Al1 N2 W1 (P3m1, #156) was studied in DFT (PBEsol), where its heat of formation equals -0.72 eV per atom.

Within PET-MAD-S 1.6 (machine-learned potential), Pt1 Se4 Ta1 (P2/m, #10) (remark: doubtful: it includes the strain energy of another functional's geometry) is found to have a heat of formation of -0.57 eV per atom.

Within DFT-LDA, Cd1 Pb1 S1 Te1 (R3m, #160) is found to have a heat of formation of -0.42 eV per atom.

HgSnNAs (P3m1) was studied in PET-OMAD-S (machine-learned potential), where its heat of formation equals 0.44 eV per atom.

Within DFT (PBEsol), Ga3Ni2 (P-3m1) (remark: doubtful: it includes the strain energy of another functional's geometry) is found to have a heat of formation of -0.44 eV per atom.

Within MACE-MPA-0 (machine-learned potential), K1 O6 Sc1 Zr2 (Amm2, #38) is found to have a heat of formation of -3.14 eV per atom.

Sr2TaO2S2 (Imm2) was studied in MACE-MPA-0 (machine-learned potential), where its heat of formation equals -2.25 eV per atom.

LiNbO3-type ZnSnO₃ (R3c, #161) was studied in MACE-MPA-0 (machine-learned potential), where its heat of formation equals -1.68 eV per atom.

Within PBE+U, Cr1 Cs1 F5 (Pmc2₁, #26) is found to have a heat of formation of -2.91 eV per atom.

Sn1 Te2 Zn1 (Pmn2₁, #31) was studied in PET-OMAD-S (machine-learned potential) (remark: doubtful: it includes the strain energy of another functional's geometry), where its heat of formation equals -0.16 eV per atom.

Within DFT (PBE), WO3 (P-421m) is found to have a heat of formation of -2.17 eV per atom. Experiment gives WO3 (monoclinic, P21/c) a formation enthalpy of -842.7 kJ/mol (298 K).

Ge4 Si3 Sn3 (Cm, #8) was studied in PET-MAD-S 1.6 (machine-learned potential), where its heat of formation equals 0.10 eV per atom.

Within PBE+U, Co1 Eu2 O7 Sn2 (P-42₁m, #113) is found to have a heat of formation of -2.25 eV per atom.

Ge2 Ta1 Zr1 (R-3m, #166) was studied in vdW-DF-cx (remark: doubtful: it includes the strain energy of another functional's geometry), where its heat of formation equals -0.40 eV per atom.

Nb4 Se1 Te7 (Pm, #6) was studied in DFT-LDA (remark: doubtful: it includes the strain energy of another functional's geometry), where its heat of formation equals -0.48 eV per atom.

Pt1 V3 Zn8 (P4/mmm, #123) was studied in DFT-LDA (remark: not the ground state; doubtful: it includes the strain energy of another functional's geometry), where its heat of formation equals -0.08 eV per atom.

Within r2SCAN meta-GGA, Al2 As1 B2 N3 (P-6m2, #187) (remark: doubtful: it includes the strain energy of another functional's geometry) is found to have a heat of formation of -0.25 eV per atom.

Ga1 N4 Sc2 Y1 (I4/mmm, #139) was studied in PET-OMat-S (machine-learned potential), where its heat of formation equals -1.34 eV per atom.

Within RPBE, Cd1 Cu2 Ge1 Te4 (I-4, #82) (remark: doubtful: it includes the strain energy of another functional's geometry) is found to have a heat of formation of -0.19 eV per atom.

Cl1 P1 Sb2 (P3m1, #156) was studied in DFT-LDA, where its heat of formation equals -0.14 eV per atom.

Cu1 Na1 O1 (I4/mmm, #139) was studied in SevenNet-0+D3(BJ) (machine-learned potential), where its heat of formation equals -1.01 eV per atom.

ilmenite-type LiTaO₃ was studied in DFT-LDA (remark: doubtful: it includes the strain energy of another functional's geometry), where its heat of formation equals -2.97 eV per atom. In experiments on LiTaO3 (rhombohedral, R3c), the formation enthalpy is -1416 kJ/mol (powder, 298 K, oxide melt solution calorimetry with thermochemical cycle).

In1 N3 Sc1 Y1 (Imm2, #44) was studied in r2SCAN+rVV10, where its heat of formation equals -1.43 eV per atom.

Within DFT (PBE), Co12 Mn16 Sm1 (I-43m, #217) is found to have a heat of formation of 0.15 eV per atom.